WMo3S4Se4 (Imm2) | GFN1-xTB (tight binding) (remark: doubtful: it relaxed to a cell whose proportions differ from the given one's by over 8%) | calculated width of the largest electronic gap close to E<sub>F</sub> 1.143 eV | calculated energy gap between occupied and unoccupied states 1.143 eV
NbO<sub>5</sub>V (Pnma), H<sub>O</sub> (site 3 of 4), 1 in 20 | B3LYP (remark: doubtful: a hybrid seldom loses a moment, so this one has probably kept a false state from its start) | calculated width of the largest electronic gap close to E<sub>F</sub> 3.172 eV | calculated energy gap between occupied and unoccupied states 0.000 eV | net spin magnetic moment per cell 0.000 Bohr magnetons | maximum atom-resolved spin moment 0.002 Bohr magnetons
Cd<sub>6</sub>SeTe<sub>5</sub> (P1) | hybrid DFT (HSE06) | calculated width of the largest electronic gap close to E<sub>F</sub> 1.373 eV | calculated energy gap between occupied and unoccupied states 1.373 eV
wurtzite-stannite copper zinc silicon selenide | TASK | calculated width of the largest electronic gap close to E<sub>F</sub> 1.564 eV | calculated energy gap between occupied and unoccupied states 1.564 eV [experimental value: band gap = 2.15 eV (wurtz-stannite, indirect, E perpendicular to c, extrapolated to 0 K)]
As2Te3 (P-1), P substituting for As, 1 in 14 | HSE06+D3(BJ) | calculated width of the largest electronic gap close to E<sub>F</sub> 0.628 eV | calculated energy gap between occupied and unoccupied states 0.628 eV [experimental value: undoped As2Te3 (amorphous): optical gap = 0.83 eV (298 K, Tauc gap)]
zircon-type scandium vanadate (I4<sub>1</sub>/amd), Re<sub>V</sub>, 1 in 8 | hybrid DFT (HSE06) | calculated width of the largest electronic gap close to E<sub>F</sub> 2.559 eV | calculated energy gap between occupied and unoccupied states 1.647 eV | net spin magnetic moment per cell 2 Bohr magnetons [experimental value: undoped ScVO4 (I41/amd): optical gap = 3.49 eV (77 K, lowest band of the luminescence excitation spectrum)]
RbKAuP (Amm2) | hybrid DFT (HSE06) | calculated width of the largest electronic gap close to E<sub>F</sub> 1.424 eV | calculated energy gap between occupied and unoccupied states 1.424 eV
Br<sub>6</sub>K<sub>2</sub>SnSr (R3) | mBEEF | calculated width of the largest electronic gap close to E<sub>F</sub> 3.868 eV | calculated energy gap between occupied and unoccupied states 3.868 eV
HfSSe<sub>3</sub>Zr (P-3m1), neutral Zr<sub>Hf</sub>, 48-atom cell | DD-PBE0 | calculated width of the largest electronic gap close to E<sub>F</sub> 0.800 eV | calculated energy gap between occupied and unoccupied states 0.800 eV
Al<sub>2</sub>GaIn<sub>3</sub>P<sub>6</sub> (Pm), neutral Va<sub>Al</sub> (site 2 of 2), 24-atom cell | HSEsol (remark: doubtful: the moment doesn't fit the electron count, so bands are partly filled on this k-mesh) | calculated width of the largest electronic gap close to E<sub>F</sub> 1.124 eV | calculated energy gap between occupied and unoccupied states 0.000 eV | net spin magnetic moment per cell 1.246 Bohr magnetons | maximum atom-resolved spin moment 0.322 Bohr magnetons
Mg3N2 (Ia-3) | DSH | calculated width of the largest electronic gap close to E<sub>F</sub> 3.327 eV | calculated energy gap between occupied and unoccupied states 3.327 eV [experimental value: band gap = 2.8 eV (anti-bixbyite)]
MgCd4Zn2Te7 (Imm2) | WC | calculated width of the largest electronic gap close to E<sub>F</sub> 0.906 eV | calculated energy gap between occupied and unoccupied states 0.906 eV
Mo<sub>4</sub>SSe<sub>5</sub>Te<sub>2</sub> (P1), neutral S<sub>Mo</sub> (site 1 of 4), 24-atom cell | hybrid DFT (HSE06) (remark: doubtful) | calculated width of the largest electronic gap close to E<sub>F</sub> 0.396 eV | calculated energy gap between occupied and unoccupied states 0.396 eV
ilmenite-type zinc metagermanate (R-3), Fe<sub>Ge</sub>, 1 in 8 | hybrid DFT (HSE06) (remark: doubtful: the run may have ended in a false, metastable or unconverged electronic or spin state) | calculated width of the largest electronic gap close to E<sub>F</sub> 2.493 eV | calculated energy gap between occupied and unoccupied states 0.000 eV
Bi<sub>2</sub>O<sub>9</sub>Si<sub>3</sub> (P6<sub>3</sub>/m), S<sub>O</sub> (next to 2 Si), 1 in 18 | DFT (PBEsol) | calculated width of the largest electronic gap close to E<sub>F</sub> 3.245 eV | calculated energy gap between occupied and unoccupied states 3.245 eV
zircon-type ZrSiO<sub>4</sub>, S<sub>O</sub>, 1 in 32 | hybrid DFT (HSE06) | calculated width of the largest electronic gap close to E<sub>F</sub> 5.117 eV | calculated energy gap between occupied and unoccupied states 5.117 eV [experimental value: undoped ZrSiO4 (body-centred tetragonal, I41/amd): band gap = 6.5 eV (approximate)]
CaMoO<sub>6</sub>Sc<sub>2</sub> (R3), neutral Ca<sub>Sc</sub> (site 1 of 2), 40-atom cell | hybrid DFT (HSE06) | calculated width of the largest electronic gap close to E<sub>F</sub> 2.231 eV | calculated energy gap between occupied and unoccupied states 1.432 eV | net spin magnetic moment per cell 7 Bohr magnetons | maximum atom-resolved spin moment 1.219 Bohr magnetons
Cd<sub>2</sub>Se<sub>3</sub>TeZn<sub>2</sub> (Cm) | DFT (PBEsol) (remark: doubtful: it relaxed to a cell whose proportions differ from the given one's by over 8%) | calculated width of the largest electronic gap close to E<sub>F</sub> 0.576 eV | calculated energy gap between occupied and unoccupied states 0.576 eV
NH4At (P-43m), P substituting for N, 1 in 8 | SOGGA | calculated width of the largest electronic gap close to E<sub>F</sub> 2.418 eV | calculated energy gap between occupied and unoccupied states 2.418 eV
Hf<sub>3</sub>S<sub>7</sub>SeZr (P3m1) | HSE06+D3(BJ) | calculated width of the largest electronic gap close to E<sub>F</sub> 1.083 eV | calculated energy gap between occupied and unoccupied states 1.083 eV
AgCaLaSe<sub>3</sub> (Cmcm), neutral Se<sub>Ag</sub>, 36-atom cell | hybrid DFT (HSE06) (remark: doubtful: the cell's symmetry or starting geometry may have kept it from a lower structure) | calculated width of the largest electronic gap close to E<sub>F</sub> 1.457 eV | calculated energy gap between occupied and unoccupied states 0.574 eV
Na4TlI5 (Immm), Li substituting for Na (site 1 of 2), 1 in 12 | hybrid DFT (HSE06) | calculated width of the largest electronic gap close to E<sub>F</sub> 3.772 eV | calculated energy gap between occupied and unoccupied states 3.772 eV
B<sub>6</sub>Co<sub>4</sub>O<sub>13</sub> (I-43m), neutral Va<sub>B</sub>, 46-atom cell | hybrid DFT (HSE06) (remark: not the ground state) | calculated width of the largest electronic gap close to E<sub>F</sub> 1.722 eV | calculated energy gap between occupied and unoccupied states 0.363 eV | net spin magnetic moment per cell 27 Bohr magnetons | maximum atom-resolved spin moment 2.931 Bohr magnetons
As<sub>2</sub>BiS<sub>4</sub> (P1) | MS-PBEl | calculated width of the largest electronic gap close to E<sub>F</sub> 1.503 eV | calculated energy gap between occupied and unoccupied states 1.503 eV